[DFT (LDA)] L21 Ru₂FeSn, +2.4% (001) biaxial strain: electronic DOS in a window of about ±0.2 eV centered on the Fermi energy = 0.860 states/eV per atom, average band velocity magnitude at EF = 2.893 10⁵ m/s, DOS spin polarization near EF = 36.68 %, largest local magnetic moment (spin contribution) = 2.972 μB [expt.: unstrained Ru2FeSn (Fm-3m): ordered moment 3.16 μB (for Fe, 15 K, neutron powder diffraction)]
[DFT-PBE] PdPt₂ (space group P3̄m1, #164): electronic DOS in a window of about ±0.2 eV centered on the Fermi energy = 1.894 states/eV per atom, average band velocity magnitude at EF = 3.353 10⁵ m/s
[DFT-PBEsol] GePb₄C₅ (space group R3m, #160): electronic DOS in a window of about ±0.2 eV centered on the Fermi energy = 0.258 states/eV per atom
[DFT (LDA)] SnMoS₄ (space group P3m1, #156): electronic DOS in a window of about ±0.2 eV centered on the Fermi energy = 0.238 states/eV per atom
[DFT-r2SCAN] Mg₂AsH (space group P4/mmm, #123): electronic DOS in a window of about ±0.2 eV centered on the Fermi energy = 0.029 states/eV per atom, G_Hill = 45.36 GPa, E_Hill = 110.3 GPa, elastic stiffness c11 = 125.5 GPa, elastic stiffness c12 = 50.75 GPa, elastic stiffness c13 = 12.84 GPa
[DFT-PBEsol] MgNiZn (space group Imma, #74), under uniaxial strain of -1.5% in the [100] direction: electronic DOS in a window of about ±0.2 eV centered on the Fermi energy = 0.429 states/eV per atom, strain energy per atom = 1.537 meV atom⁻¹, applied uniaxial stress (σ > 0 for tension) = -2.327 GPa
[DFT-PBE] Ti₅C₂N₃ (space group I4/mmm, #139), under uniaxial strain of -1.5% in the [001] direction: electronic DOS in a window of about ±0.2 eV centered on the Fermi energy = 0.350 states/eV per atom, strain energy per atom = 3.802 meV atom⁻¹, applied uniaxial stress (σ > 0 for tension) = -8.280 GPa
[DFT-PBEsol] Ti₅Te₄ (space group I4/m, #87): electronic DOS in a window of about ±0.2 eV centered on the Fermi energy = 0.728 states/eV per atom
[DFT-r2SCAN] TaZrTi₂Si₄ (space group Pmmm, #47): electronic DOS in a window of about ±0.2 eV centered on the Fermi energy = 0.510 states/eV per atom
[DFT (LDA)] Ni₂HgSi (space group P4/mmm, #123), P = 16 GPa: electronic DOS in a window of about ±0.2 eV centered on the Fermi energy = 0.330 states/eV per atom, average band velocity magnitude at EF = 6.544 10⁵ m/s
[DFT-PBEsol] La₂MoN₂O₂ (space group P6̄m2, #187), P = 5 GPa: electronic DOS in a window of about ±0.2 eV centered on the Fermi energy = 0.283 states/eV per atom, largest local magnetic moment (spin contribution) = 0.821 μB
[DFT-PBEsol] CdSnHg₂Te₄ (space group Pmmm, #47): electronic DOS in a window of about ±0.2 eV centered on the Fermi energy = 0.371 states/eV per atom
[DFT-PBEsol] WPb₂ (space group P6₂22, #180), +2% (0001) biaxial strain: electronic DOS in a window of about ±0.2 eV centered on the Fermi energy = 0.678 states/eV per atom, strain energy per atom = 7.474 meV atom⁻¹, mean in-plane stress σ∥ (positive = tensile) = 2.513 GPa
[r²SCAN+SOC] lanthanum aluminum germanide (space group I4₁md, #109): electronic DOS in a window of about ±0.2 eV centered on the Fermi energy = 0.188 states/eV per atom
[DFT-PBEsol] B11 TiAu: electronic DOS in a window of about ±0.2 eV centered on the Fermi energy = 0.523 states/eV per atom
[DFT-PBE] Fe₇Ni (space group Im3̄m, #229), under uniaxial strain of -3% in the [110] direction: electronic DOS in a window of about ±0.2 eV centered on the Fermi energy = 0.999 states/eV per atom, DOS spin polarization near EF = -21.38 %, largest local magnetic moment (spin contribution) = 2.529 μB, strain energy per atom = 6.506 meV atom⁻¹, applied uniaxial stress (σ > 0 for tension) = -5.941 GPa